First-principles data

Co2Pt3Ni4 in C2/m, (100)-oriented surface, t_film = 10.4 Å | hybrid DFT (HSE06) | vacuum work function 4.32 eV
NbV4Fe5 in P4/mmm, (110)-oriented surface, t_film = 4.0 Å | PBEsol+DMFT | largest screened d-shell local moment in the paramagnetic phase 0.395 μB | largest instantaneous d-shell magnetic moment 1.940 μB | mass enhancement m*/m 1.495
Sc3CuAl2, (101) slab, approximately 12 Å thick, {310} in cubic notation, with magnesium replacing the outermost aluminum | HSEsol | calculated energy band gap 0.00 eV
Ti5In11 in P4mm | DFT (LDA) | near-Fermi-level density of states (DOS, window half-width ≈ 0.4 eV) 0.599 states/eV per atom
Ba2Ga2SnGeSb6 in Pm | DFT-PBEsol | near-Fermi-level density of states (DOS, window half-width ≈ 0.4 eV) 0.257 states/eV per atom | excess enthalpy over a mechanical mixture of P21/m BaGaSnSb3 and P21/m BaGaGeSb3 0.690 meV/atom
Sc2IrRu3As4 in C222 | SevenNet-0 (machine-learned potential) | formation energy from the elements -0.61 eV atom⁻¹
InGa3N4 in R3m, Zn at the In position (ZnIn), substitution level 1/4 | hybrid DFT (HSE06) | calculated largest eigenvalue gap in the neighborhood of the Fermi level 1.736 eV | calculated highest occupied to lowest unoccupied eigenvalue gap 0.000 eV [experimental value: InGa3N4 (alloy, P63mc): band gap 2.55 eV (film, 105 nm, 295 K, optical transmission)]
Ag2Zn2TeO6 in C2/m | N12-SX | calculated energy band gap 2.07 eV